First-principles data

Q: What does r2SCAN meta-GGA give for ScZn₂In (No. 38)?
A: The In 5p PDOS per atom integrated over occupied states is 2.9 and the occupied In 5p band centre relative to E_F is -3.23 eV.

Task: estimate the r2SCAN+rVV10 result for Ba2PdGa (R3m).
Answer: net magnetization 0.058 T and spin polarization at E_F -43 %

Task: estimate the r2SCAN+rVV10 shifted to the HSE06 gap result for C₄H₄CdCl₂N₆ (No. 15).
Answer: n at 589 nm along the indicatrix axis 23° from the crystallographic c axis 1.70, refractive index along the b axis at 589 nm 1.78 and n(589 nm) at 39° from the a axis 1.79

Task: estimate the HSE06 hybrid DFT result for SnGe₂Te₃ (No. 164).
Answer: calculated VBM–CBM gap 0.3 eV

Q: What does r2SCAN+rVV10 give for C₈H₁₄O₁₂Zn (No. 2)?
A: The splitting of the top two valence bands is 0.15 eV.

Task: estimate the r2SCAN meta-GGA result for B2 AuZn.
Answer: shear modulus of elasticity 22.8 GPa, Young's modulus 64.7 GPa, Poisson coefficient 0.42, mass per unit volume 14 g/cm³, bulk modulus under hydrostatic loading 137 GPa and universal anisotropy 9.7
As measured, it has a bulk modulus of 122 GPa (neutron scattering in a pressure cell).

Q: What does r2SCAN meta-GGA give for AgAuZn (No. 187)?
A: The unscreened intraband plasma energy is 8.59 eV, the minimum Drude plasma frequency over polarization directions is 7.98 eV, the interband transition threshold is 0.39 eV, the plasmonic quality factor −ε_1/ε_2 at 633 nm is 1.4, the opaque-surface solar absorptance α_sol is 19 % and the luminous transmittance T_lum for a 10 nm thin film is 32 %.

Task: estimate the r2SCAN meta-GGA result for MgZr2Co3 (P4/mmm).
Answer: orbital-resolved DOS at E_F for Zr 4d (eV⁻¹ per Zr atom) 0.43 and orbital-resolved DOS at E_F for Co 3d (eV⁻¹ per Co atom) 0.23